DFT results

Calculations on silicon(IV) oxide (SiO2) (P6_222, #180) with non-SCC DFTB (tight binding) yield a V/N of 13.0 Å³ per atom. When it is measured, the volume is 13.23 Å³/atom (diffraction).
Calculations on gallium monophosphide (GaP) with PBE yield a V/N of 20.9 Å³ per atom. Experimentally, it has a volume of 20.24 Å³/atom (diffraction).